Simulation summary

[r2SCAN+rVV10] BaTe3 in P-42_1m: atomic volume = 35.0 Å^3/atom
[r2SCAN+rVV10] CsRb2Au3As2 in R-3m: atomic volume = 29.9 Å^3/atom
[r²SCAN] Ti3Be2C2N2 in R-3m: atomic volume = 8.7 Å^3/atom
[r2SCAN+rVV10] GaS in C2/m: atomic volume = 22.6 Å^3/atom [experiment: GaS (P63/mmc): volume = 21.57 Å³/atom (diffraction)]
[r2SCAN+rVV10] Sr2Ca4In3N3 in Cmcm: atomic volume = 23.2 Å^3/atom
[r2SCAN+rVV10] Bi2MgI2 in P-3m1: atomic volume = 36.9 Å^3/atom
[r2SCAN+rVV10] Li4AgB2 in P-3m1: atomic volume = 14.2 Å^3/atom
[r²SCAN] Li2Pd2Bi in R-3m: atomic volume = 16.8 Å^3/atom
[r2SCAN+rVV10] SnS2 in I41/amd: atomic volume = 24.6 Å^3/atom
[PBE] Heusler Rh2ZrSn in Fm-3m: atomic volume = 17.4 Å^3/atom
[r²SCAN] PdCu4Zn2 in C2/m: atomic volume = 12.5 Å^3/atom
[r²SCAN] Pr4Sc5Rh7O24 in P1: atomic volume = 11.5 Å^3/atom
[r²SCAN] LiLu2In in Fm-3m: atomic volume = 23.9 Å^3/atom
[r2SCAN+U] perovskite KCoF3 in Pm-3m: atomic volume = 13.4 Å^3/atom [experiment: volume = 13.49 Å³/atom (diffraction)]
[r²SCAN] MgHfAl2 in P4/mmm: atomic volume = 17.9 Å^3/atom
[PBE] LaCdAl in Imma: atomic volume = 24.4 Å^3/atom